formula  symmetry  experiment  functional  result
cadmoselite (cadmium selenide)  -  shear modulus = 15.3 GPa, Young's modulus = 50 GPa, C11 = 74.1 GPa (hexagonal, single crystal, constant electric field), C12 = 45.2 GPa, C13 = 39.3 GPa (single crystal, 298 K), C33 = 83.55 GPa (hexagonal, single crystal, 298 K)  SevenNet-0+D3(BJ) (machine-learned potential)  shear modulus (Hill average) 11.37 GPa; Young's modulus (Hill average) 31.74 GPa; elastic constant C11 66.53 GPa; elastic constant C12 46.13 GPa; elastic constant C13 38.77 GPa; elastic constant C33 74.36 GPa
palladium  -  shear modulus = 43.44 GPa (fcc (A1)), Young's modulus = 113 GPa (291 K), C11 = 227 GPa (cubic, single crystal, 298 K, adiabatic), C12 = 176 GPa (single crystal, 300 K), C44 = 71.7 GPa (at room temperature, on a single crystal)  MACE-MPA-0 (machine-learned potential)  shear modulus (Hill average) 46.29 GPa; Young's modulus (Hill average) 125.1 GPa; elastic constant C11 170.7 GPa; elastic constant C12 125.5 GPa; elastic constant C44 74.48 GPa
Nb3Mo3C2N4  P-3m1  -  PET-MAD-S 1.6 (machine-learned potential)  shear modulus (Hill average) 159.7 GPa; Young's modulus (Hill average) 402.2 GPa; elastic constant C11 413.7 GPa; elastic constant C12 165.9 GPa; elastic constant C13 208.2 GPa; elastic constant C33 558.7 GPa
Ga5InSb6  P3m1  -  PET-MAD-S 1.6 (machine-learned potential)  shear modulus (Hill average) 26.51 GPa; Young's modulus (Hill average) 66.85 GPa; elastic constant C11 86.08 GPa; elastic constant C12 28.29 GPa; elastic constant C13 23.81 GPa; elastic constant C33 95.60 GPa